Simulation summary

- K8I7 in #225: r2SCAN+rVV10 V/N 46 Å³ per atom
- Hg3S2Cl2 in #63: DFT (r2SCAN) V/N 27 Å³ per atom [experiment: Hg3S2Cl2 (I213): volume = 25.52 Å³/atom (diffraction)]
- Ce2Au2ZnGe in #26: DFT (r2SCAN) V/N 22 Å³ per atom
- Na3AgBi2O6 in #5: hybrid DFT (HSE06) V/N 14 Å³ per atom
- GaSe in #225: DFT (PBE) V/N 21 Å³ per atom [experiment: GaSe (P63/mmc): volume = 24.24 Å³/atom (diffraction)]
- LiNi2FeO4 in #13: hybrid DFT (HSE06) V/N 9 Å³ per atom
- RbBrCl2 in #205: DFT (r2SCAN) V/N 34 Å³ per atom
- Ti5Al8 in #12: DFT (r2SCAN) V/N 16 Å³ per atom
- Mg7Mn2O9 in #162: r2SCAN+U V/N 10 Å³ per atom
- TlTaSe3 in Cmc21: r2SCAN+rVV10 V/N 27 Å³ per atom
- LiLaC4 in C2: DFT (r2SCAN) V/N 17 Å³ per atom
- K3As11 in R3: r2SCAN+rVV10 V/N 31 Å³ per atom [experiment: K3As11 (Pbcn): volume = 30.00 Å³/atom (diffraction)]